CsCdAsS3 (P21/c): theory against experiment

Volume. Calculations give 29.37 Å³/atom with r2SCAN+rVV10. In the lab it is 29.41 Å³/atom (296 K, diffraction).